Compound & Symmetry & Case & Theory & Remark & Result & expt. \\
\hline
V$_{2}$Se$_{5}$ & I4/mmm, No. 139 & - & GGA-PBE & - & density of states within about 0.2 eV of the Fermi level 0.775 states/eV per atom & - \\
ordered W$_{0.5}$Mo$_{0.5}$SiC$_{2}$ & P3m1, No. 156 & - & DFT-LDA & - & density of states within about 0.2 eV of the Fermi level 0.387 states/eV per atom & - \\
R-phase BiFeO$_{3}$ & - & ε$_{biax}$ = -1.5% in the (0001) plane & RPBE & not the ground state & density of states within about 0.2 eV of the Fermi level 0.587 states/eV per atom; spin polarisation near the Fermi level -53.43 %; largest spin moment on one atom 3.238 μB & unstrained BiFeO3 (rhombohedrally distorted perovskite, R3c): ordered moment = 4.11 μB (single crystal, for Fe) \\
LiGaGe & P6$_{3}$mc, No. 186 & - & GGA-PBEsol & doubtful & density of states within about 0.2 eV of the Fermi level 0.082 states/eV per atom & - \\
NbWMo$_{2}$ & P2/m, No. 10 & - & WC & - & density of states within about 0.2 eV of the Fermi level 0.471 states/eV per atom; mean Fermi velocity 7.197 10⁵ m/s & - \\
Sn$_{4}$C$_{3}$Ge & R3m, No. 160 & - & r²SCAN+rVV10 & - & density of states within about 0.2 eV of the Fermi level 0.141 states/eV per atom & - \\
rocksalt BiSe & - & - & PW91 & - & density of states within about 0.2 eV of the Fermi level 0.748 states/eV per atom; mean Fermi velocity 9.465 10⁵ m/s; elastic constant C11 110.0 GPa; elastic constant C12 29.79 GPa; elastic constant C44 -6.40 GPa & - \\
Mo & - & - & RPBE & - & density of states within about 0.2 eV of the Fermi level 0.625 states/eV per atom; mean Fermi velocity 7.864 10⁵ m/s & - \\
monoclinic CoGe & - & ε$_{biax}$ = +1.2% in the (001) plane & GGA-PBEsol & - & density of states within about 0.2 eV of the Fermi level 0.580 states/eV per atom; energy relative to the unstrained cell 3.563 meV/atom; mean in-plane stress, positive in tension 3.793 GPa & - \\
Ag$_{3}$Cu$_{3}$Sn$_{2}$ & Pmm2, No. 25 & ε$_{biax}$ = -1.5% in the (100) plane & r²SCAN & - & density of states within about 0.2 eV of the Fermi level 0.236 states/eV per atom; mean in-plane stress, positive in tension -2.019 GPa & - \\
NaSn$_{3}$ & Pm$\bar{3}$m, No. 221 & - & DFT-LDA & doubtful & density of states within about 0.2 eV of the Fermi level 0.422 states/eV per atom; mean Fermi velocity 7.245 10⁵ m/s & - \\
Mn & Im-3m & - & GGA-PBE & not the ground state & density of states within about 0.2 eV of the Fermi level 2.038 states/eV per atom; mean Fermi velocity 2.646 10⁵ m/s; spin polarisation near the Fermi level 51.03 %; shear modulus (Hill average) 54.23 GPa; Young's modulus (Hill average) 151.8 GPa; elastic constant C11 262.2 GPa & Mn (α, I-43m): shear modulus = 79.5 GPa; Mn (α, complex cubic, I-43m): Young's modulus = 200 GPa \\
alpha-WB & I4$_{1}$/amd, No. 141 & - & GGA-PBE & - & density of states within about 0.2 eV of the Fermi level 0.298 states/eV per atom & - \\
La$_{2}$FeAlO$_{6}$ & P4/mmm, No. 123 & - & r²SCAN & - & density of states within about 0.2 eV of the Fermi level 0.233 states/eV per atom; spin polarisation near the Fermi level -52.41 % & - \\
Ru$_{2}$RhNi & Pmmm, No. 47 & - & LAK & - & density of states within about 0.2 eV of the Fermi level 1.280 states/eV per atom; mean Fermi velocity 3.465 10⁵ m/s & - \\
PdTe & R$\bar{3}$m, No. 166 & - & DFT-LDA & - & density of states within about 0.2 eV of the Fermi level 0.518 states/eV per atom; mean Fermi velocity 7.711 10⁵ m/s & - \\
Lu$_{2}$AuAlSe$_{5}$ & P3m1, No. 156 & under 1 GPa & RPBE & - & density of states within about 0.2 eV of the Fermi level 0.151 states/eV per atom & - \\
CuC$_{2}$N$_{2}$S$_{2}$ & P$\bar{1}$, No. 2 & - & DFT-LDA & - & density of states within about 0.2 eV of the Fermi level 0.253 states/eV per atom & - \\
YP$_{2}$ & P6/mmm, No. 191 & - & GGA-PBE & - & density of states within about 0.2 eV of the Fermi level 0.390 states/eV per atom; mean Fermi velocity 9.209 10⁵ m/s & - \\
RuCu & C2/m & on the lattice of NiCu & DFT-LDA & - & density of states within about 0.2 eV of the Fermi level 0.727 states/eV per atom; mean Fermi velocity 3.610 10⁵ m/s & - \\
NiCo$_{3}$GeSi$_{3}$ & R3, No. 146 & under 7.5 GPa & GGA-PBE & - & density of states within about 0.2 eV of the Fermi level 0.387 states/eV per atom & - \\
CuZr & Cmcm & - & SCAN & - & density of states within about 0.2 eV of the Fermi level 0.883 states/eV per atom; mean Fermi velocity 2.459 10⁵ m/s & - \\
ZrCuSi2 & P4/nmm & -2% biaxial strain in the (001) plane & revPBE & - & density of states within about 0.2 eV of the Fermi level 0.385 states/eV per atom & - \\
Ni$_{2}$TlSe$_{2}$ & I4/mmm, No. 139 & - & GGA-PBE & - & density of states within about 0.2 eV of the Fermi level 0.991 states/eV per atom; Drude plasma energy (mean over directions) 3.814 eV; Drude plasma energy (in the basal plane) 4.248 eV; Drude plasma energy (along c) 2.747 eV; resistivity times mean free path, ρλ (mean over directions) 12.11 10⁻¹⁶ Ω m²; resistivity times mean free path, ρλ (in the basal plane) 9.936 10⁻¹⁶ Ω m² & plasma energy = 4.51 eV (roughly, in the basal plane, with narrow and broad Drude terms together, at 300 K, by optical reflectance, on a single crystal) \\